LC-ωPBE predicts that Cu2CaSiSe4 (I-42m) has a calculated direct band gap of 7.283 eV, a modulus of rigidity (Hill average) of 14.19 GPa, an E$_{VRH}$ of 39.32 GPa, a C11 of 98.44 GPa, a C12 of 63.65 GPa and a C13 of 54.15 GPa.
M11 gives ordered RbNa$_{0.5}$Li$_{0.5}$Se (P-4m2, No. 115) a calculated direct band gap of 7.400 eV.
hybrid DFT (HSE06) predicts that Zn2SnSiAs4 (I-42m) (+0.8% biaxial strain in the (001) plane) has a calculated direct band gap of 0.682 eV, an E$_{strained}$ − E$_{unstrained}$ of 1.027 meV/atom and a ⟨σ$_∥$⟩ (tension positive) of 0.865 GPa.
optB88-vdW gives Sc2In2AlN5 (R3m) a calculated direct band gap of 2.098 eV.
hybrid DFT (HSE06) predicts that CdAs$_2$ (cadmium diarsenide) (I4$_1$22, No. 98) (+0.8% strain applied along the [001] axis) has a calculated direct band gap of 1.457 eV, an E$_{strained}$ − E$_{unstrained}$ of 0.369 meV/atom and a longitudinal stress in uniaxial tension (+) or compression (−) of 0.558 GPa.
QSGW predicts that zinc-blende BeS (F-43m) (+2% biaxial strain in the (110) plane, other dimensions held) has a calculated direct band gap of 7.415 eV.
DFT (r2SCAN) gives K$_2$LaO$_4$Y (P2/m, No. 10) ([010]–[001] shear strain: +1.12%) a calculated direct band gap of 4.043 eV.
hybrid DFT (HSE06) predicts that ordered GaSi$_{0.25}$Ge$_{0.75}$P (Cm, No. 8) has a calculated direct band gap of 1.601 eV and a hole eff. mass (directional harmonic avg.) of 0.201 m0.
HISS+SOC gives AgMgInSe3 (Cm) a calculated direct band gap of 1.600 eV.
When CaS (NaCl type, Fm-3m) is measured, the smallest direct gap is 5.34 eV (single crystal, 2 K, direct gap at X point). hybrid DFT (HSE06) gives CaS (calcium sulfide) (R3m, No. 160) a calculated direct band gap of 4.316 eV.
DFT (r2SCAN) gives CaNa$_2$SSnTe$_3$ (Cm, No. 8) a calculated direct band gap of 1.541 eV.
hybrid DFT (HSE06) predicts that As$_3$Ga$_5$InP$_3$ (P3m1, No. 156) (in the unit cell of InGa$_5$P$_3$Sb$_3$) has a calculated direct band gap of 0.340 eV.
DFT (r2SCAN) predicts that BaHLiO (P4/nmm, No. 129) has a calculated direct band gap of 2.759 eV.
DFT (r2SCAN) predicts that BaMg2As2 (I4/mmm) (on the lattice of BaMg2P2) has a calculated direct band gap of 1.271 eV.
HSE06+D3(BJ) predicts that MgS$_4$Tl$_2$ (R-3m, No. 166) has a calculated direct band gap of 1.379 eV and a hole eff. mass (directional harmonic avg.) of 2.057 m0.
r2SCAN0+SOC predicts that ordered CdS$_{0.5}$Se$_{0.25}$Te$_{0.25}$ (R3m, No. 160) (-0.75% strain applied along the [1-100] axis) has a calculated direct band gap of 1.336 eV, an E$_{strained}$ − E$_{unstrained}$ of 0.242 meV/atom and a longitudinal stress in uniaxial tension (+) or compression (−) of -0.365 GPa.
WC gives β-silver cadmium iodide (I-42m, No. 121) ((100) biaxial strain, ε = +2.4%) a calculated direct band gap of 1.637 eV.
HISS predicts that MgZn3S2Se2 (Pm) has a calculated direct band gap of 3.417 eV.
DFT (PBEsol) predicts that PbS2 (Pnnm) has a calculated direct band gap of 0.801 eV.
DD-r2SCANH gives AgCd2InS4 (I-42m) (-4.5% biaxial strain in the (001) plane) a calculated direct band gap of 2.066 eV.
WC predicts that PbSe$_4$Sr$_3$ (P4/mmm, No. 123) ((001) biaxial strain, ε = -0.5%) has a calculated direct band gap of 1.212 eV.
DFT (r2SCAN) gives ordered In$_{0.25}$Al$_{0.75}$P$_{0.5}$Sb$_{0.5}$ (R3m, No. 160) ((0001) biaxial strain, ε = +1.5%) a calculated direct band gap of 0.831 eV.
DFT (r2SCAN) predicts that ordered Ge$_{0.7}$Si$_{0.3}$ (R3m, No. 160) has a calculated direct band gap of 0.860 eV.
hybrid DFT (HSE06) predicts that Li2CdSiSe2STe (Cm) has a calculated direct band gap of 2.780 eV.
DD-RSH-CAM predicts that Hg$_2$MgTe$_3$ (Imm2, No. 44) (at a pressure of 2 GPa) has a calculated direct band gap of 1.312 eV.
Experiment gives NaO2Rh (R-3m) a band gap of 1.8 eV (298 K, UV-vis diffuse reflectance). DD-r2SCANH gives NaO$_2$Rh (R3m, No. 160) a calculated direct band gap of 3.259 eV.
hybrid DFT (HSE06) predicts that AlLaSSe (Pm, No. 6) ((001) biaxial strain, ε = +0.8%) has a calculated direct band gap of 1.377 eV.
mBJ gives C$_2$HfSi (P3m1, No. 156) (ε = +1% along [0001], all other strain components zero) a calculated direct band gap of 2.005 eV.
HISS gives ordered Ga$_{0.6}$Al$_{0.4}$P$_{0.4}$Sb$_{0.6}$ (R3m, No. 160) ([11-20]–[1-100] shear strain: +4.5%) a calculated direct band gap of 0.930 eV, an E$_{strained}$ − E$_{unstrained}$ of 7.677 meV/atom and a shear stress of 2.192 GPa.
PBE0 gives Pb4MgS4Se (R-3m) a calculated direct band gap of 1.599 eV.
DFT (PBEsol) predicts that CaSnO3 (R-3) (-1% biaxial strain in the (0001) plane) has a calculated direct band gap of 3.495 eV.
DFT-LDA gives Al$_4$AsBi$_3$ (Pmm2, No. 25) a calculated direct band gap of 0.190 eV.